tetragonal GeP₂Te₄ [No. 119], at 4 GPa by LDA -> V/N 23.6 Å³ per atom
C [Fd-3m], -1% biaxial strain in the (111) plane by r2SCAN+D3(BJ) -> V/N 5.5 Å³ per atom; vs observed: unstrained C (Fd-3m): volume 5.67 Å³/atom (323 K, diffraction)
Hf3SiO8 [P-43m] by r²SCAN -> V/N 10.3 Å³ per atom
TiSnS4 [C2/m] by PBE+D3(BJ) -> V/N 20.5 Å³ per atom
tetragonal Fe₂Ni [No. 139], at 4.5 GPa by PET-OMat-S (machine-learned potential) -> V/N 11.1 Å³ per atom
HfZr3Se8 [C2/m] by PBEsol -> V/N 24.8 Å³ per atom
trigonal AuCuSn₂ [No. 164] by PBE -> V/N 21.4 Å³ per atom
cubic Na₂MoO₄ (disodium molybdate) [No. 227], +0.5% uniaxial strain along [001] by r²SCAN -> V/N 13.3 Å³ per atom; vs observed: unstrained Na2MoO4 (Fd-3m): volume 13.50 Å³/atom (298 K, diffraction)